Simulation summary

Experiment gives GaP (F-43m) a band gap of 2.26 eV (300 K). zinc-blende GaP [F-43m] (on the r2SCAN structure) was studied in PBEsol with ACBN0's U's, where its calculated energy band gap equals 2.04 eV. Within HSE06+D3, rock salt LaP is found to have a calculated energy band gap of 0.00 eV. In experiments on GaSb (F-43m), the band gap is 0.68 eV (300 K). zinc blende GaSb (structure relaxed with r2SCAN+rVV10) was studied in HSE06 with spin-orbit coupling, where its calculated energy band gap equals 0.63 eV. When Ga3SmK3B12S12I (P6322) is measured, the optical gap is 2.35 eV (diffuse reflectance). hexagonal Ga3SmK3B12S12I [P6322] was studied in r2SCAN0 (remark: 4f levels left out), where its calculated energy band gap equals 4.32 eV. inverse spinel In2MgS4 [Imma] was studied in r2SCANh, where its calculated energy band gap equals 2.13 eV. In experiments on ScNdO3 (Pnma), the optical gap is 5.52 eV (extrapolated as a direct edge, at an unstated temperature, by spectroscopic ellipsometry, on a film). orthorhombic perovskite ScNdO3 (using the r²SCAN-relaxed structure) was studied in DD-RSH-CAM (remark: 4f levels left out), where its calculated energy band gap equals 7.46 eV. Measurements on CsI (Pm-3m) find an optical gap of 5.88 eV (9 K, three-photon spectroscopy). Within HSE06, corrected for spin-orbit coupling, CsCl-type CsI is found to have a calculated energy band gap of 4.46 eV. In the lab, MgTiO3 (R-3) shows a band gap of 3.7 eV (geikielite). Within PBEsol+DMFT at 600 K, paramagnetic, geikielite (MgTiO3) [R-3] (on the r2SCAN structure) is found to have a calculated energy band gap of 4.80 eV. Experimentally, VDyO4 (I41/amd) has a band gap of 3.65 eV (powder, diffuse reflectance). Within mBJ, tetragonal VDyO4 [I41/amd] (using the r²SCAN-relaxed structure) (remark: 4f levels left out) is found to have a calculated energy band gap of 3.81 eV. Experimentally, HgGa2S4 (I-4) has a band gap of 2.84 eV (single crystal, photoelectric measurements). defect chalcopyrite HgGa2S4 [I-4] (on the r2SCAN structure) was studied in G0W0@r2SCAN, plus r2SCAN's shift by spin-orbit coupling, where its calculated energy band gap equals 2.97 eV. Within HSEsol, rhombohedral K3B6O10Cl [R3m] is found to have a calculated energy band gap of 6.89 eV. In experiments on NbNaO3 (Pbcm), the band gap is 3.26 eV. Within BEEF-vdW, P-phase NbNaO3 [Pbcm] is found to have a calculated energy band gap of 2.43 eV. As measured, Bi4Pb7Se13 (C2/m) has a band gap of 0.29 eV (monoclinic). Within DD-RSH-CAM, monoclinic Bi4Pb7Se13 [C2/m] (structure relaxed with r2SCAN+rVV10) (remark: without spin–orbit coupling, which may invert its bands) is found to have a calculated energy band gap of 0.85 eV. Within GGA-PBE, triclinic NaSi3BO8 [P-1] is found to have a calculated energy band gap of 5.09 eV. Experimentally, TeO2 (P41212) has an optical gap of 3.75 eV (α). Within HSEsol, paratellurite (TeO2) is found to have a calculated energy band gap of 4.17 eV. Measurements on ZnBi2B2O7 (phase not stated) find a band gap of 3.03 eV. Within DD-r2SCANH with spin-orbit coupling, orthorhombic ZnBi2B2O7 [Pba2] (using the r²SCAN-relaxed structure) is found to have a calculated energy band gap of 4.27 eV. Within LC-ωPBE, monoclinic InRbS2 [C2/c] (structure relaxed with r2SCAN+rVV10) is found to have a calculated energy band gap of 8.26 eV. Within G0W0@r2SCAN, monoclinic Rb2Zn3Se4O12 [P21/c] (using the r²SCAN-relaxed structure) is found to have a calculated energy band gap of 7.04 eV. In2BP3O12 [P63/m] (on the r2SCAN structure) was studied in G0W0@HSE06, where its calculated energy band gap equals 7.99 eV. In the lab, Bi2Te3 (R-3m) shows a band gap of 0.15 eV (300 K). rhombohedral Bi2Te3 [R-3m] was studied in vdW-DF3-opt2, where its calculated energy band gap equals 0.28 eV. Experimentally, Ga4Pb4GeS12 (P-421c) has a band gap of 2.28 eV (optical absorption edge). tetragonal Ga4Pb4GeS12 [P-421c] (using the r²SCAN-relaxed structure) was studied in B3LYP, where its calculated energy band gap equals 3.53 eV. Measurements on GaLiTe2 (I-42d) find a band gap of 2.41 eV (chalcopyrite, single crystal, 298 K). chalcopyrite GaLiTe2 (structure relaxed with r2SCAN+rVV10) was studied in G0W0@PBE, where its calculated energy band gap equals 2.74 eV. Within HSEsol, orthorhombic MnGeO3 [Pbca] is found to have a calculated energy band gap of 2.64 eV. Measurements on Ag2KPS4 (I-42m) find a band gap of 2.92 eV (powder, optical absorption edge). tetragonal Ag2KPS4 [I-42m] was studied in HSEsol, where its calculated energy band gap equals 2.33 eV.